First-principles data

r2SCAN+rVV10 predicts that Ga4Sb3P (space group P-43m) has an elastic shear modulus of 39 GPa and a tensile modulus of 96 GPa.

PBEsol+DMFT at 600 K with a fixed double counting, paramagnetic gives Nb3Ni3C (space group Fd-3m) an energy gap from paramagnetic DMFT of 0.0 eV, a DMFT quasiparticle mass enhancement m*/m_b of 1.26, a linear specific-heat coefficient γ (DMFT, per f.u.) of 27.3 mJ/(mol K²), an instantaneous local moment (DFT+DMFT) of 1.714 μ_B and a DMFT local moment m_loc on long timescales of 0.13 μ_B.

HSE06 gives orthorhombic silicon(IV) sulfide a calculated direct band gap of 4.21 eV.

G0W0 from HSE06 predicts that SrPr2Si2S8 (space group Cc) (remark: 4f levels left out) has a minimum direct G0W0 band gap (HSE06 starting point) of 4.70 eV and a minimum direct gap minus fundamental gap (G0W0 on HSE06) of 0.00 eV.

r2SCAN+DMFT at 600 K with a fixed double counting, paramagnetic predicts that Mn2Ga5 (space group P4/mbm) has an energy gap from paramagnetic DMFT of 0.0 eV, a largest instantaneous local magnetic moment along one axis from DMFT of 2.78 μ_B and a largest PM-state long-lived site magnetic moment along one axis calculated with DMFT of 2.19 μ_B.

r2SCAN gives K12Au5Bi (space group Immm) a formation energy from the elements of -0.29 eV/atom.

r2SCAN gives ordered ZnGeSb1.5P0.5 (space group C2) a mass density of 5.36 g cm⁻³, a decomposition energy ΔE_d (compound minus competing phases) of 40 meV atom⁻¹ and a cohesive energy per atom of 2.80 eV/atom.

r2SCAN gives Fe3Ir4 (space group C2/m) a volume of 13.4 Å³ per atom.

r2SCAN+DMFT at 600 K, paramagnetic gives Ni2ScSbO6 (space group R3) an instantaneous local moment (DFT+DMFT) of 1.918 μ_B, a DMFT local moment m_loc on long timescales of 1.88 μ_B and an energy gap from paramagnetic DMFT of 4.0 eV.

r2SCAN gives L21 Ni2VGa a formation energy from the elements of -0.30 eV/atom.

r2SCAN gives the β-dimagnesium silicide(1 1 0) surface a surface formation energy of 0.86 J m-2.

r2SCAN gives Pd8PbH4 (space group I4/mmm) a net magnetization of 0.00 μB per atom.

r2SCAN gives LiCa3OsO6 (space group R-3c) a volume of 12.1 Å³ per atom. Measurements on LiCa3OsO6 (R-3c) find a volume of 12.17 Å³/atom (290 K, diffraction).

HSE06 predicts that La2Pd3P4 (space group P-4m2) has a HSE06 bulk modulus of 119 GPa, a HSE06 shear modulus G of 62 GPa and a Young's modulus E from the HSE06 hybrid functional of 159 GPa.

r2SCAN gives the (101) surface of CaTcO3 (space group Pnma) (remark: may be polar) a surface formation energy of 1.51 J m-2.

r2SCAN predicts that SmMoFe11 (space group Imm2) has a volume of 13.5 Å³ per atom.